Simulation summary

WC predicts that HgZn$_3$S$_4$ (P3m1) (strained +1.12% in shear between [1$\bar{1}$00] and [11$\bar{2}$0]) has an electron effective mass of 0.13 m_e.
DFT-PBEsol gives PbBr2 (P42/mnm) a lattice constant a of 7.050 Å, a lattice constant c of 4.515 Å, a density of 5.431 g/cm³ and a mean distance to the nearest neighbour of 2.999 Å. Experimentally, PbBr2 (Pnma) has a density of 6.66 g/cm³ (298 K).
DFT-PBE predicts that VMoN2 (P63/mmc) has a volume of 9.3 Å³/atom.
MACE-MPA-0 (machine-learned potential) gives Hf$_3$Zr$_2$N$_5$ (I4/mmm) an elastic constant C44 of 103.4 GPa, a Poisson's ratio (Hill average) of 0.295, a longitudinal speed of sound in a polycrystal of 6.299 km/s, a transverse speed of sound in a polycrystal of 3.396 km/s and an elastic Debye temperature of 494.4 K.
optB88-vdW gives rock-salt HfB (Fm-3m) a bulk modulus of 174 GPa.
DFT-PBEsol gives SnGeSi (P3m1) ([11$\bar{2}$0] axis strained uniaxially by -2%) a calculated band gap of 0.00 eV.
DFT-r2SCAN predicts that RbOH (Cmcm) has a volume of 16.8 Å³/atom.
HSE06@PBE gives a sheet of WMoSe4 (+1.5% uniaxial strain in its plane, at right angles to a shortest lattice vector, other dimensions held) a calculated smallest direct gap of 2.046 eV.
SevenNet-l3i5+D3(BJ) (machine-learned potential) predicts that Sr$_2$HfSnO$_6$ (P4/mcc) has a formation energy of -2.93 eV/atom.
WC gives zinc-blende InSb (F-43m) (-2% uniaxial strain along [110]) an energy relative to the unstrained cell of 2.729 meV/atom and a uniaxial stress, positive in tension of -1.152 GPa.
DFT (LDA) predicts that Fe$_3$TlSe$_3$ (P6$_3$/m) (collinear AFM, moments changing sign from one (0001) plane to the next) has a density of states within about 0.4 eV of the Fermi level of 0.857 states/eV per atom and a largest spin moment on one atom of 2.407 μB.
DFT-PBE gives Pb$_2$Ge$_3$Si$_3$ (Cm) (remark: doubtful) a density of states within about 0.2 eV of the Fermi level of 0.053 states/eV per atom.
DFT-r2SCAN predicts that CaCuP (P63/mmc) (-1.5% uniaxial strain along [0001]) has a lattice constant a of 4.021 Å, a lattice constant c of 7.773 Å, a density of 4.107 g/cm³, a mean distance to the nearest neighbour of 2.557 Å, a shortest distance from Ca to its first shell of neighbours of 3.027 Å and a longest distance from Ca to its first shell of neighbours of 3.027 Å. Measurements on unstrained CaCuP (P63/mmc) find a = 4.055 Å (X-ray diffraction).
DFT-PBEsol predicts that TiMoRh$_3$Co$_3$ (P$\bar{4}$m2) has a formation energy of -0.29 eV/atom.
DFT-PBE predicts that Na$_2$HCl (R$\bar{3}$m) has a calculated smallest direct gap of 4.152 eV.
SevenNet-0 (machine-learned potential) predicts that RuSbBr6 (P-31m) (remark: doubtful: it includes the strain energy of another functional's geometry) has a formation energy of -0.54 eV/atom.
DFT-r2SCAN predicts that TaSi$_3$C$_4$ (P3m1) has a volume of 11.3 Å³/atom.
DFT-PBE predicts that SbNbS$_4$ (Cmmm) has a volume of 23.9 Å³/atom.
DFT-PBE predicts that NaLiTa$_2$O$_6$ (R32) ([1$\bar{1}$00] axis strained uniaxially by +3%) has a lattice constant a of 5.518 Å, a lattice constant c of 13.63 Å, a density of 6.870 g/cm³, a mean distance to the nearest neighbour of 2.032 Å, a shortest distance from O to its first shell of neighbours of 1.971 Å and a longest distance from O to its first shell of neighbours of 2.259 Å.
PBE+D3(BJ) gives ScB$_3$N$_4$ (P$\bar{6}$m2) (in the AlB$_3$N$_4$ lattice) a density of states within about 0.2 eV of the Fermi level of 0.225 states/eV per atom.
DFT-r2SCAN gives MnFe$_2$Ni$_9$ (Cmmm) (P = 6 GPa) a magnetic moment of 1.32 μB/atom.
DFT (LDA) gives Ru$_2$CoCu (Pmm2) (remark: doubtful: it includes the strain energy of another functional's geometry) a formation energy of 0.25 eV/atom.
DFT-PBE predicts that HfZr$_3$S$_8$ (P1) ([100] axis strained uniaxially by -2.4%) has an electron effective mass of 0.63 m_e.
PET-OMAD-S (machine-learned potential) predicts that TaW$_3$N$_4$ (Amm2) (remark: without LO-TO splitting) has a highest zone-center phonon of 552 cm-1.
rVV10 predicts that MnGa4 (Im-3m) has a largest spin moment on one atom of 1.148 μB. In the lab, it shows an ordered moment of 0.8 μB (cubic PtHg4 type, for Mn, 1.5 K, neutron powder diffraction).
MACE-MPA-0 (machine-learned potential) predicts that FeCoPd (I4mm) (remark: doubtful: it relaxed to a cell whose proportions differ from the given one's by over 8%) has a volume of 13.0 Å³/atom.
SevenNet-0 (machine-learned potential) predicts that Zn2GaAl3O8 (R-3m) has a volume of 10.0 Å³/atom.
DFT-PBEsol predicts that GaB$_4$N$_3$P$_2$ (R3m) has a lattice constant a of 2.960 Å, a lattice constant c of 36.73 Å, a density of 3.877 g/cm³ and a mean distance to the nearest neighbour of 1.669 Å.
BLYP gives Pt$_2$PdNiSi$_4$ (Pm) (strained +1.2% in shear between [100] and [010]) a density of states within about 0.2 eV of the Fermi level of 0.306 states/eV per atom, an energy relative to the unstrained cell of 0.350 meV/atom and a shear stress of 0.572 GPa.
HSE06@PBE gives Sn$_2$GeSi$_3$N$_8$ (Pm) (uniaxial strain ∥ [001]: -3.6%, transverse dimensions constant) a calculated band gap of 3.40 eV.
PBEsol+D3(BJ) gives In$_2$GaTe$_2$Se (Immm) (uniaxial strain ∥ [010]: +3%, transverse dimensions constant) a density of states within about 0.2 eV of the Fermi level of 0.370 states/eV per atom.
DFT-PBE gives ScGa$_2$BN$_4$ (Pm) a hole mass (harmonic mean over directions) of 0.463 m_e.